## Sn₃ZnO₄ (space group #99)
rev-vdW-DF2 results
cell volume per atom: 17.7 Å³ per atom

## GeAs2S2Te2 (space group R3m)
LDA results
cell volume per atom: 22.5 Å³ per atom

## Ga-II (space group #220)
PBE results
cell volume per atom: 18.8 Å³ per atom
observed: Ga (Cmcm): volume 18.68 Å³/atom (257 K, diffraction)

## Zn2HfSnO6 (space group R3), +1.2% biaxial strain in the (11-20) plane
PBEsol results
cell volume per atom: 11.5 Å³ per atom

## rutile GeO₂ (space group #136), input structure in space group 58, Pnnm
PBE+D3(BJ) results
cell volume per atom: 9.6 Å³ per atom
observed: volume 9.22 Å³/atom (diffraction)

## AlGaMgO₄ (space group #74), +1.5% isotropic strain within the (001) plane
PBEsol results
cell volume per atom: 10.1 Å³ per atom

## LaB₆ (space group #221)
PET-OMat-S (machine-learned potential) results
cell volume per atom: 10.2 Å³ per atom
observed: volume 10.26 Å³/atom (diffraction)

## AuRb (space group #221)
RPBE results
cell volume per atom: 42.6 Å³ per atom
observed: volume 34.64 Å³/atom (diffraction)